First-principles data

Ti2NbIr [P42/mmc] | DFT-PBEsol | formation energy per atom -0.56 eV per atom
L21 Fe₂VSi, at 7.5 GPa | r2SCAN+SOC | electronic DOS in a window of about ±0.2 eV centered on the Fermi energy 0.776 states/eV per atom | maximum spin magnetic moment on a single atom 0.642 Bohr magnetons | largest magnitude of the atomic orbital moment μL 0.008 Bohr magnetons
V₂Nb₃Ge [Cmmm] | OFR2 | electronic DOS in a window of about ±0.4 eV centered on the Fermi energy 1.034 states/eV per atom
InAg₂Lu [Fm-3m], on the lattice of ScAg2In | LDA+SOC | electronic DOS in a window of about ±0.2 eV centered on the Fermi energy 0.335 states/eV per atom | average Fermi velocity 7.635 10⁵ m/s
PdTeSe [P21/m] | DFT-r2SCAN | λ 0.487 | conduction-electron mean free path at 300 K 6.084 nm
TiAg₂BaF₈ [P2/m] | DFT-r2SCAN (remark: doubtful: two programs disagree under PBEsol) | shortest Ba nearest-neighbour distance 2.611 Å
ZnSr₂BaSi₂O₈ [P-3m1], -0.75% biaxial strain in the (11-20) plane | rigid-ion Morse (force field) | volume per atom 13.3 A^3/atom
In4GaP4Sb [Imm2] | PET-MAD-S 1.6 (machine-learned potential) | shear modulus (VRH average) 29.39 GPa | aggregate Young's modulus Y (VRH) 76.06 GPa | Poisson's ratio (Hill) 0.294 | theoretical Vickers hardness (Hv, empirical model) 4.438 GPa | longitudinal acoustic velocity (polycrystalline average) 4.527 km/s | polycrystalline transverse sound velocity 2.445 km/s
Zn₃CdMgO₅ [Imm2] | DFT-HSE06 | calculated direct band gap 2.236 eV | harmonic mean of the directional hole effective masses 0.844 m0
MgSnSe₂ [P6₃mc], +0.8% uniaxial strain along [1-100] | r2SCAN+rVV10 | softest optical mode frequency at q = 0 (negative if unstable) 21.98 cm^-1
FeSbS [P2₁/c] | DFT-HSE06 | calculated direct band gap 1.765 eV
TaScLu₅O₁₂ [P1] | DFT-HSE06 (remark: doubtful: the average over energy may be far from the value at the Fermi level itself, and can even change the other way) | electronic DOS in a window of about ±0.4 eV centered on the Fermi energy 0.303 states/eV per atom
In₂Pt₂CdMg [P-4m2], -2% biaxial strain in the (001) plane | DFT-r2SCAN | lattice parameter a 4.413 Å | c-axis lattice parameter 6.490 Å | calculated density 9.938 g/cm^3 | average nearest-neighbor distance 2.731 Å | shortest Cd nearest-neighbour distance 2.763 Å | distance from cadmium to the furthest atom in its first coordination sphere 2.763 Å
ZrMo2C [Cmmm] | DFT-r2SCAN | volume per atom 15.0 A^3/atom
K6Zn3O [C2/m], on the lattice of K6Hg3O | rev-vdW-DF2 | electronic DOS in a window of about ±0.2 eV centered on the Fermi energy 0.438 states/eV per atom
CuAl2-type iron digermanide, at 3 GPa | DFT-r2SCAN | volume change -3.015 %
SnCd₃S₄ [I-42m], on the lattice of Cd3SnSe4 | DFT-r2SCAN | average nearest-neighbor distance 2.692 Å | ⟨dNN⟩ (S site, 4-fold coordination) 2.725 Å
HfAlS [P4/nmm], on the lattice of HfGaS | DFT-PBEsol | electronic DOS in a window of about ±0.2 eV centered on the Fermi energy 0.336 states/eV per atom | ħω_p (directional average) 4.525 eV | basal-plane Drude plasma energy ħω_p 5.405 eV | ħω_p,c 1.735 eV | direction-averaged ρλ 17.08 10⁻¹⁶ Ω m² | basal-plane ρλ 12.69 10⁻¹⁶ Ω m²
Cu₂NbTi₃ [P4/mmm], on the lattice of Ti3NbPd2 | optB86b-vdW | net magnetization 0.18 Bohr magnetons per atom
CuAl [P6/mmm] | TM | volume per atom 14.6 A^3/atom [lab value: CuAl (C2/m): volume 14.03 Å³/atom (diffraction)]
HgGeCl6 [R-3] | DFT-r2SCAN | softest optical mode frequency at q = 0 (negative if unstable) 41.50 cm^-1 | mean clamped-ion dielectric constant 4.570 | polarization-averaged long-wavelength refractive index 2.138
Ni₂YGeSb [Fmm2] | DFT-r2SCAN | volume per atom 17.6 A^3/atom
B₂NP [Pmc2₁] | DFT-PBEsol (remark: doubtful) | mean clamped-ion dielectric constant 9.563 | polarization-averaged long-wavelength refractive index 3.092
Ga3AlPAs3 [Pmm2] | DD-r2SCANH | calculated energy gap 1.94 eV